Formula  Symmetry  Case  experiment  Method  Mean atomic volume [Å³/atom]
CoIrBeSi  F-43m, no. 216  -  -  DFT (r2SCAN)  10.8
sodium metabismuthate  Cmcm, no. 63  -  NaBiO3 (R-3): volume = 14.30 Å³/atom (diffraction)  DFT (r2SCAN)  13.2
WO2Br2  Fmm2  -  -  optB86b-vdW  22.5
In2Sn17  P-1, no. 2  -  -  r2SCAN+rVV10  26.9
BeCo2O4  Fd-3m, no. 227  -  -  r2SCAN+U  8.1
L12 TiZn3  -  -  volume = 15.20 Å³/atom (diffraction)  DFT (r2SCAN)  14.6
beta-K2CO3  C2/c  -  K2CO3 (P21/c): volume = 15.66 Å³/atom (diffraction)  DFT (r2SCAN)  15.5
HgIn2Se2  R-3m  -  -  r2SCAN+rVV10  30.8
LaNiGeN  P4/nmm, no. 129  -  -  DFT (r2SCAN)  16.0
tantalum heminitride  P-3m1, no. 164  -  -  DFT (r2SCAN)  13.3
CsAu3Te2  P-3m1  -  -  DFT (r2SCAN)  35.8
WMo2Tc  Fm-3m, no. 225  -  -  DFT (r2SCAN)  15.4
ordered BaGe0.5Si0.5  Amm2, no. 38  -  -  r2SCAN+rVV10  31.7
NaH2Se(SeH)  P21, no. 4  -  -  DFT (r2SCAN)  19.8
W2SiP  P-6m2  -  -  DFT (r2SCAN)  14.7
cubic dicalcium silicide  -  -  -  hybrid DFT (HSE06)  30.8
argentic oxide  R-3, no. 148  -  AgO (C2/c): volume = 13.33 Å³/atom (diffraction)  DFT (r2SCAN)  13.1
LuCuSeS  P21/m, no. 11  -  -  r2SCAN+D4  20.8
NaNbWO6  R3, no. 146  -  -  DFT (r2SCAN)  12.8
tantalum oxydichloride  C2/m, no. 12  -  -  r2SCAN+rVV10  19.9
Sc5Pt2  Ibam  -  -  DFT (r2SCAN)  20.5
Ra3Ho4O9  R-3c, no. 167  non-spin-polarized  -  DFT (r2SCAN)  17.2
Ga3AlN4  Pmm2  -  -  hybrid DFT (HSE06)  11.1
NbAsSe  Immm  -  -  DFT (r2SCAN)  19.0
Rb6HgS4  P63mc, no. 186  -  -  r2SCAN+rVV10  33.2
stillwellite-type strontium borophosphate  -  -  volume = 11.75 Å³/atom (diffraction)  DFT (r2SCAN)  11.6
NaHg2ScO4  P2/m  -  -  DFT (r2SCAN)  14.8
Cs4HgP2  R-3m, no. 166  -  -  DFT (r2SCAN)  45.3
PdAuAl4  P4/mmm  -  -  DFT-PBE  18.1
La2Ga3Ge4  Cmce, no. 64  -  -  DFT (r2SCAN)  21.2
half-Heusler MgCuBi  -  -  -  r2SCAN+rVV10  21.1
Re3Al  P63/mmc, no. 194  -  -  DFT (r2SCAN)  14.6